Computed values

Within HSE06, a sheet of Ge4SSe3 (P21/m) (1 layer) is found to have a calculated band gap of 1.81 eV. Measurements on GeS0.25Se0.75 (alloy, Pnma) find a band gap of 1.27 eV (nanostructure, diffuse reflectance). The (11-20) surface of LaIrZn (P-6m2) (8.6 Å film) was studied in HSEsol, where its calculated band gap equals 0.00 eV. The (100) surface plane of MgLaZnIn2 (#119) (9.0 Å thick) was studied in HSE06, where its calculated band gap equals 0.00 eV. Within HSE06, KSrSb (#194) is found to have a calculated band gap of 1.06 eV. Within HISS, Sb2Te3 (#164) is found to have a calculated band gap of 0.65 eV. In the lab, Sb2Te3 (rhombohedral, R-3m) shows a band gap of 0.3 eV. The (110) surface of Cs2Ni3Te4 (Fmmm) (8.5 Å film) was studied in PBEsol, where its calculated band gap equals 0.00 eV. Within r2SCAN+D3(BJ)-ATM, the (010) surface plane of NbV2C (#63) (8.8 Å thick) is found to have a calculated band gap of 0.00 eV. The (100) surface of YScGa (P4/nmm) (12.7 Å film) was studied in HSE06, where its calculated band gap equals 0.00 eV. The (11-20) surface plane of Ti2Nb2C3N (#166) (4.6 Å thick) was studied in PBEsol, where its calculated band gap equals 0.00 eV. The (010) surface plane of Te (#19) (4.2 Å thick) was studied in HISS+SOC, where its calculated band gap equals 1.08 eV. Experiment gives bulk Te (P3121) a band gap of 0.33 eV. Within HSE06, the (001) surface plane of Au12Ge (#204) (3.8 Å thick) is found to have a calculated band gap of 0.00 eV. The (11-20) surface plane of InAl3N2As2 (#156) (7.3 Å thick) was studied in HSE12s, where its calculated band gap equals 1.25 eV. The (100) surface plane of YFePdSi2 (#119) (7.9 Å thick) was studied in r2SCAN, where its calculated band gap equals 0.00 eV. Within OFR2, CoPd4Pt4 (Cm) is found to have a calculated band gap of 0.00 eV. Hg2SeTe (Fdd2) was studied in optPBE-vdW, where its calculated band gap equals 0.00 eV. Within HSEsol, the (110) surface plane of GaO (#44) (5.8 Å thick) is found to have a calculated band gap of 0.00 eV. Mo3N2 (R-3c) was studied in HSE03, where its calculated band gap equals 0.00 eV. SnGeTe2 (#43) was studied in r2SCAN, where its calculated band gap equals 0.51 eV. Within DSH, Al3BP4 (#8) is found to have a calculated band gap of 1.94 eV. NaZnAsO4 (#82) was studied in LDA, where its calculated band gap equals 2.96 eV. A 2D form of PtSSe (#164) (3-layer-thick film) was studied in LDA, where its calculated band gap equals 0.34 eV. Within HSE06, Fe2P2O7 (#14) is found to have a calculated band gap of 3.99 eV. Within HSE06, the (001) surface plane of PoSe3 (#229) (11.7 Å thick) is found to have a calculated band gap of 0.00 eV. The (110) surface plane of Sn2Zr3Se8 (#12) (20.0 Å thick) was studied in HSE06, where its calculated band gap equals 1.31 eV.